First-principles data

## YGaO$_3$ (C2/m)
DFT-PBEsol results
remark: without LO-TO splitting
highest-frequency Γ mode without LO–TO splitting: 667 cm-1

## SrCu2N2 (P2/m), +1.5% biaxial strain in the (010) plane
DFT-PBE results
D(E) averaged from about 0.2 eV below to about 0.2 eV above E$_F$: 0.704 states/eV per atom
elastic strain energy: 3.041 meV atom⁻¹
mean in-plane stress σ$_∥$ (positive = tensile): 2.265 GPa

## ordered PbS$_{0.875}$Se$_{0.125}$ (P2/m), (001) biaxial strain, ε = +1.5%
DFT-r2SCAN results
elastic strain energy: 3.003 meV atom⁻¹
mean in-plane stress σ$_∥$ (positive = tensile): 1.200 GPa

## ScMn8Al4 (C2)
DFT-PBE results
computed band gap on the k-point mesh, which may exceed the true gap (0 if below 0.1 eV): 0.00 eV

## NaLiHgTe$_2$ (P$\bar{4}$m2)
PET-OMAD-S (machine-learned potential) results
remark: without LO-TO splitting
highest-frequency Γ mode without LO–TO splitting: 274 cm-1

## blue gold (AuIn$_2$)
DFT-PBEsol results
volume per atom: 23.3 Å³/atom
experiment: volume 22.91 Å³/atom (diffraction)

## Hf$_2$Sn$_3$O$_{10}$ (Cmmm)
MACE-MPA-0 (machine-learned potential) results
volume per atom: 12.6 Å³/atom

## Ti2S3Se, sheet, +1% uniaxial strain along a shortest lattice vector
MACE-MPA-0 (machine-learned potential) results
elastic strain energy: 0.692 meV atom⁻¹
uniaxial stress (tension positive): 0.670 N/m

## YSc$_2$In$_2$N$_5$ (Imm2), uniaxial strain ∥ [100]: +1%
DFT-PBE results
first-shell In bond distance (max.): 2.466 Å
average strain perpendicular to the loading direction: -0.221 %

## ordered Si$_{0.5}$Ge$_{0.5}$ (Pmma)
DFT-PBE results
a: 3.960 Å
unit cell dimension b: 3.967 Å
cell length c: 5.597 Å
crystal density: 3.804 g/cc
⟨d$_{NN}$⟩: 2.406 Å
shortest bond length from Ge to its first coordination sphere: 2.426 Å

## Ta (Im-3m)
DFT (LDA) results
average Fermi velocity: 6.329 10⁵ m/s
isotropic shear modulus μ (Hill approximation): 64.62 GPa
Young's modulus (Voigt–Reuss–Hill average): 176.4 GPa
c$_{44}$: 67.95 GPa
experiment: shear modulus 68.9 GPa (fiber), Young's modulus 185 GPa (bcc), C44 82 GPa (bcc)

## WZrS$_3$Se (P3m1)
r2SCAN+rVV10 results
remark: doubtful
D(E) averaged from about 0.2 eV below to about 0.2 eV above E$_F$: 0.210 states/eV per atom

## ordered Ga$_{0.5}$Al$_{0.5}$P (R3m)
DFT-PBEsol results
lowest Γ-point phonon frequency excluding acoustic modes (imaginary reported as negative): 89.67 cm-1

## Ruddlesden-Popper Sr2SnO4 (I4/mmm), -0.8% biaxial strain in the (110) plane
PET-OMAD-S (machine-learned potential) results
elastic strain energy: 1.349 meV atom⁻¹
mean in-plane stress σ$_∥$ (positive = tensile): -1.850 GPa

## ScInN2 (P3m1)
MACE-MPA-0 (machine-learned potential) results
remark: without LO-TO splitting
highest-frequency Γ mode without LO–TO splitting: 509 cm-1

## BaMnSbBi (I4/mmm)
PET-OMat-S (machine-learned potential) results
remark: without LO-TO splitting
highest-frequency Γ mode without LO–TO splitting: 189 cm-1

## Co2PdSi6 (P-3m1)
DFT-PBEsol results
D(E) averaged from about 0.2 eV below to about 0.2 eV above E$_F$: 0.249 states/eV per atom

## Co$_5$AgSn$_2$ (Amm2), at a pressure of 5 GPa
SevenNet-0 (machine-learned potential) results
volume per atom: 13.8 Å³/atom

## TiCrAlC (P3m1), under uniaxial strain of +3% in the [0001] direction, other dimensions fixed
DFT-PBEsol results
⟨d$_{NN}$⟩: 2.194 Å
shortest bond length from Ti to its first coordination sphere: 2.076 Å
first-shell Ti bond distance (max.): 2.080 Å

## PbO, isolated sheet
DFT-r2SCAN results
IP: 4.79 eV

## Li$_2$TaSbO$_6$ (R3)
MACE-MPA-0 (machine-learned potential) results
bulk modulus K: 123 GPa

## defect chalcopyrite ZnIn$_2$Te$_4$, biaxially strained by +1% in the (001) plane, cell otherwise fixed
PET-OMAD-S (machine-learned potential) results
elastic strain energy: 1.317 meV atom⁻¹
mean in-plane stress σ$_∥$ (positive = tensile): 0.612 GPa

## W2S3Te (P3m1)
GW (G₀W₀@PBE) results
computed minimum direct band gap: 1.419 eV

## Sn$_4$SSe$_2$Te (Pmm2), (001) biaxial strain, ε = -1%
DFT-PBEsol results
elastic strain energy: 1.976 meV atom⁻¹
mean in-plane stress σ$_∥$ (positive = tensile): -1.071 GPa